DFT results

| Formula | Space group | System | Method | Remark | Result | lab value |
|---|---|---|---|---|---|---|
| Rb₂MoS₄ | Pnma, No. 62 | - | r2SCANh | - | net spin moment 0.00 μB/atom | - |
| Ag₂CdSnSe₃S | Cm, No. 8 | F interstitial defect | a hydrogen-like model (on r2SCAN+rVV10's band mass) | a hydrogen-like estimate | acceptor ionization energy 0.05 eV; deepest defect transition level, from the nearer of the VBM and CBM 0.05 eV | - |
| Zr₆Ir₇Ga₁₆ | Fm3̄m, No. 225 | (331) face | r2SCAN meta-GGA | - | surface energy 1.54 J/m^2 | - |
| Nb₂CSe₂ | P3̄m1, No. 164 | - | vdW-DF-cx | - | net spin moment 0.00 μB/atom | - |
| Ag3In(PO4)2 | C2/m | (111) surface | r2SCAN meta-GGA | may be polar | surface energy 0.59 J/m^2 | - |
| alpha-Ga₂O₃ | R3̄c, No. 167 | - | r2SCAN meta-GGA | - | V/N 9.6 Å3/atom | Ga2O3 (C2/m): volume = 10.44 Å³/atom (273 K, diffraction) |
| SrCuF₄ | I4/mcm, No. 140 | bands: r2scan | constrained RPA (on r2SCAN's bands without spin) | - | Hubbard parameter U of the frontier d bands in the constrained random-phase approximation 6.8 eV; correlation strength U/W of the frontier d bands from constrained RPA 20.76; interionic electron-transfer cost normalised to the hopping-induced spread of the orbitals 26.99 | - |
| Hf₂In | I4/mcm, No. 140 | (321) face | r2SCAN+rVV10 | - | surface energy 1.86 J/m^2 | - |
| AgBi₄Te₆I | P3m1, No. 156 | treated as non-magnetic | r2SCAN+D4 | - | calculated band gap 0.53 eV | - |
| CoIr₃ | I4/mmm, No. 139 | - | r2SCAN meta-GGA | - | max. atomic moment 2.09 μB; magnetization 0.57 T; abs((N_↑ − N_↓)/(N_↑ + N_↓)) at EF 22 %; lowest energy among non-FM spin configurations, referenced to FM 76 meV per magnetic atom | - |
| SrNiHf₇O₁₆ | P1, No. 1 | - | r2SCAN meta-GGA | - | calculated direct gap Eg^dir 2.07 eV | - |
| Sc₂HfN₂ | R3̄m, No. 166 | (011̄5) face | r2SCAN meta-GGA | - | workfunction 2.97 eV | - |